DFT-HSE06 gives Rb2NiPdF6 (P4/mmm) an energy of formation of -2.34 eV/atom.
DFT-PBE predicts that orthorhombic WTa2B4 (Immm, No. 71) has a bulk modulus of 304 GPa.
DFT-r2SCAN gives Li8SiO6 (P63cm) a density of 2.24 g/cm³, an energy above competing phases of -5 meV/atom and a cohesive energy of 4.62 eV/atom.
DFT-r2SCAN predicts that trigonal MgCdC2O6 (P-31c, No. 163) has a net moment of 0.00 μB/atom.
r²SCAN+U gives orthorhombic Cr2MgK4F11 (Pmma, No. 51) (remark: the magnetic order is undecided) a largest atomic moment of 2.94 μB, a magnetisation of 0.31 T and a lead of parallel spins over the best other order of 0.0 meV per magnetic atom.
r²SCAN+rVV10 predicts that post-perovskite Mn2O3 (Cmcm) has a largest atomic moment of 3.99 μB, a magnetisation of 0.00 T and a lead of parallel spins over the best other order of -49 meV per magnetic atom. Measurements on Mn2O3 (Pbca) find an ordered moment of 3.5 μB (for Mn, 2 K, neutron powder diffraction).
DFT-PBE predicts that orthorhombic VK3Se4 (Cmc2_1, No. 36) has a density of 3.07 g/cm³, an energy above competing phases of -110 meV/atom and a cohesive energy of 3.36 eV/atom.
DFT-r2SCAN gives BaCu2Se2 (Pnma) a shear modulus of 31 GPa and a Young's modulus of 79 GPa.
r²SCAN+U predicts that monoclinic KCoPO4·H2O (Pc, No. 7) has a density of 3.18 g/cm³ and an energy above competing phases of 1 meV/atom.
r²SCAN+rVV10 gives trigonal SiBO3Cl (P-3, No. 147) a calculated band gap of 6.61 eV.
r²SCAN+rVV10 gives monoclinic La3PbTe3 (C2, No. 5) a volume of 32.5 Å³/atom.
DFT-HSE06 gives rhombohedral TiNa2Br6 (R-3, No. 148) a calculated band gap of 2.65 eV.
DFT-PBE gives tetragonal Mn2NaF6 (P4_2/mnm, No. 136) a net moment of 1.00 μB/atom.
DFT-r2SCAN gives CrRh2O6 (P42/mnm) a density of 6.48 g/cm³, an energy above competing phases of -1 meV/atom, a cohesive energy of 4.86 eV/atom and a states at Fermi level of 0.23 per eV per atom.
DFT-r2SCAN gives tetragonal Ga2Fe (P4_2/mmc, No. 131) an energy of formation of -0.06 eV/atom.
DFT-r2SCAN predicts that ScNi2Ga (Fm-3m) has a shear modulus of 57 GPa and a Young's modulus of 150 GPa.
DFT-r2SCAN predicts that hexagonal CuNaS (P6_3/mmc, No. 194) has a mass that the first step gives off as S of 13.5 %.
DFT-r2SCAN predicts that tetragonal pentalithium gallate (P-4m2, No. 115) has a net moment of 0.00 μB/atom.
r²SCAN+rVV10 predicts that RbPbI3 (Pnma) has a density of 5.28 g/cm³, an energy above competing phases of -15 meV/atom and a cohesive energy of 2.81 eV/atom.
DFT-r2SCAN gives cubic VCo2Sb (Fm-3m, No. 225) a volume of 13.4 Å³/atom.
DFT-PBE predicts that orthorhombic PtV2 (Cmcm, No. 63) has a volume of 14.2 Å³/atom.
r²SCAN+U+rVV10 gives trigonal Mo2Cs3Cl9 (P-3m1, No. 164) a density of 3.76 g/cm³ and an energy above competing phases of 28 meV/atom.
r²SCAN+rVV10 predicts that NiI2 (P-3m1) has an energy of formation of -0.34 eV/atom. As measured, NiI2 (R-3m) has a formation enthalpy of -0.324 eV/atom (298 K).
r²SCAN+rVV10 predicts that monoclinic VNaS2 (Cm, No. 8) has a volume of 17.7 Å³/atom. Experiment gives VNaS2 (R3m) a volume of 16.98 Å³/atom (diffraction).